Computed values

Compound	Space group	System	Functional	Remark	Result	experiment
ScCo$_2$Sn	Fm$\bar{3}$m, No. 225	at 20 GPa	vdW-DF-C09	-	volume 13 Å³/atom	ScCo2Sn (Fm-3m) at ambient pressure: volume = 14.81 Å³/atom (diffraction)
Sr$_4$Zr$_3$PbO$_{12}$	Im$\bar{3}$m, No. 229	-	r2SCAN+rVV10	doubtful	hole mass (harmonic mean over directions) 1.276 m_e	-
TaW$_2$	Fd$\bar{3}$m, No. 227	-	HISS	-	volume 17 Å³/atom	-
Sn$_2$Pt$_2$S$_6$TeSe	Cm, No. 8	-	HSE06+D3(BJ)	-	calculated band gap 1.1 eV	-
Sc$_5$Nb$_2$O$_{12}$	C2/m, No. 12	-0.5% biaxial strain in the (100) plane	r2SCAN	-	lattice constant a 11.69 Å; lattice constant b 5.593 Å; lattice constant c 7.002 Å; density 4.578 g/cm³; mean distance to the nearest neighbour 2.042 Å; shortest distance from Sc to its first shell of neighbours 2.058 Å	-
ordered Mo$_{0.75}$W$_{0.25}$O$_3$	Cm, No. 8	at 6 GPa	PBEsol	doubtful	mean electronic relative permittivity 6.174; long-wavelength refractive index (mean over directions) 2.485	-
Ni$_2$AuSi	P4/mmm, No. 123	-	PBEsol	-	elastic Debye temperature 338.9 K	-
ScPt$_2$Zn	I4/mmm, No. 139	-2.25% uniaxial strain along [100], other dimensions held	HISS	-	calculated band gap 0.0 eV	-
zirconium triselenide	P2$_1$/m, No. 11	-	rVV10	-	volume 25 Å³/atom	volume = 23.89 Å³/atom (diffraction)
Ba2CaPbSe4	P2/m	on the lattice of Ba2CaPbTe4	r2SCAN	-	lowest optical phonon at the zone centre (negative if imaginary) -43.04 cm⁻¹; mean electronic relative permittivity 5.793; long-wavelength refractive index (mean over directions) 2.407	-
CsNaPH	P3m1	at 1 GPa	PBEsol+D4	-	static dielectric constant 10	-
NaFeO$_6$Cl	P312, No. 149	-	MACE-MPA-0 (machine-learned potential)	doubtful: it relaxed to a cell whose proportions differ from the given one's by over 8%	lowest optical phonon at the zone centre (negative if imaginary) 82.50 cm⁻¹	-
CdZn$_2$Te$_3$	Cc, No. 9	-	r2SCAN	-	lattice constant a 7.659 Å; lattice constant b 13.30 Å; lattice constant c 7.644 Å; density 5.656 g/cm³; mean distance to the nearest neighbour 2.676 Å; β of the conventional cell 109.2 °	-
inverse Heusler Mn2RuSn	F-43m	-1% biaxial strain in the (111) plane	SevenNet-l3i5 (machine-learned potential)	-	lowest optical phonon at the zone centre (negative if imaginary) 135.6 cm⁻¹	-
CdMoN$_2$	P6$_3$mc, No. 186	-	AM05	doubtful: it includes the strain energy of another functional's geometry	formation energy -0.3 eV/atom	-
Ba$_2$Cu$_3$AgO$_4$	C2/m, No. 12	at 1.5 GPa	r2SCAN	-	lowest optical phonon at the zone centre (negative if imaginary) 24.71 cm⁻¹	-